Computed values

compound; space group; system; lab value; theory; remark; result
SnPtRhMn; F-43m, no. 216; -; -; PET-OMat-S (machine-learned potential); -; ΔHf -0.4 eV atom⁻¹
Pb₂Pt₃Ti₃Si; P3m1, no. 156; -; -; SCAN+rVV10; -; volume per atom 19 Å^3/atom
TaNbMo6; Amm2; -; -; PET-OMAD-S (machine-learned potential); -; ΔHf -0.1 eV atom⁻¹
Sn₂S₃Se; Ima2, no. 46; -3% isotropic strain within the (001) plane; -; PET-MAD-S 1.6 (machine-learned potential); -; "orientation-averaged phonon thermal conductivity at 300 K 5.747 W/m·K; directionally averaged lattice thermal conductivity at 300 K without isotope scattering 5.865 W/m·K"
hexagonal CoMnGe; -; +2.4% isotropic strain within the (10-10) plane; CoMnGe (hexagonal Ni2In-type, P63/mmc): ordered moment 2.4 μB (for Mn, NMR); HSE06; -; "near-Fermi-level density of states (DOS, window half-width ≈ 0.2 eV) 0.364 states/eV per atom; electron spin polarization in an energy window around EF -22.42 %; largest on-site spin moment 4.020 μB; strain energy 9.711 meV atom⁻¹; average of the two in-plane principal stresses (tension taken as positive) 4.675 GPa"
gallium nitride; -; -2% isotropic strain within the (10-10) plane; "unstrained GaN (hexagonal, P63mc): refractive index 2.33 (at 1240 nm, at 1 eV); unstrained GaN (wurtzite, P63mc): electronic permittivity 5.35 (high-frequency)"; PBEsol; -; "frequency of the lowest Γ-point optical mode (negative values denote imaginary frequencies) 132.8 1/cm; average ε∞ 5.723; n_avg (long-wavelength limit, mean over directions) 2.392"
Rh₂Ni; I4/mmm, no. 139; -; -; PET-OMat-S (machine-learned potential); -; B0 222 GPa
BaCa; Cmmm; -; -; r2SCAN; -; "frequency of the lowest Γ-point optical mode (negative values denote imaginary frequencies) 59.86 1/cm; electron-phonon coupling strength λ 0.416; mean free path of electrons at 300 K 6.610 nm"
Au₃Si; Pmmm, no. 47; -; -; MACE-MPA-0 (machine-learned potential); -; ΔHf 0.1 eV atom⁻¹
AlBNP; P3m1; -3% uniaxial strain along [1-100]; -; LDA; -; theoretical bandgap energy 0.9 eV
rubidium tellurate; I-42m, no. 121; -; -; r2SCAN; -; theoretical bandgap energy 3.7 eV
Si3C; P31m; -; -; HSE06; -; theoretical bandgap energy 1.5 eV
TiHgCu₂SSe₃; Cm, no. 8; strained +3% in shear between [001] and [010]; -; r2SCAN; -; frequency of the lowest Γ-point optical mode (negative values denote imaginary frequencies) 34.45 1/cm
KNa2SbO4; I-42m; -; -; r²SCAN+D3(BJ); -; static dielectric constant 7
ZnTiSc₂C; P4/mmm, no. 123; -; -; HSE06; -; "near-Fermi-level density of states (DOS, window half-width ≈ 0.2 eV) 0.477 states/eV per atom; VRH shear modulus G 96.27 GPa; VRH-averaged elastic modulus E 227.1 GPa; C11 252.0 GPa; C12 26.66 GPa; C13 60.45 GPa"
InAl3PSb3; R3m; -3% uniaxial strain along [11-20], other dimensions held; -; LDA; -; "strain energy 8.675 meV atom⁻¹; σ (uniaxial, tension positive) -3.424 GPa"
ZrZn₂O₄; Imma, no. 74; -; -; HISS; -; theoretical bandgap energy 4.9 eV
Mo4WRu3; I4/mmm; -; -; r2SCAN; -; volume per atom 15 Å^3/atom
Ga3PSb2; P3m1; +4.5% shear strain between [0001] and [11-20]; -; PET-OMat-S (machine-learned potential); -; frequency of the lowest Γ-point optical mode (negative values denote imaginary frequencies) 38.81 1/cm
A15 niobium-germanium; Pm-3n, no. 223; [001] axis strained uniaxially by +3%; -; PBEsol; doubtful; strain energy 4.367 meV atom⁻¹
AlHg₂AgSe₂S₂; Cm, no. 8; -; -; MS0; -; electron effective mass m* 0.11 m_e
SnIn₇Ni₄; P-43m, no. 215; -; -; HSE06; -; ΔHf -0.2 eV atom⁻¹
Au₄AgCa₂Sb₃; P-4m2, no. 115; -; -; optB88-vdW; -; near-Fermi-level density of states (DOS, window half-width ≈ 0.2 eV) 0.319 states/eV per atom
In3Al2P3As2; Imm2; -1% biaxial strain in the (001) plane; -; r2SCAN; -; volume per atom 24 Å^3/atom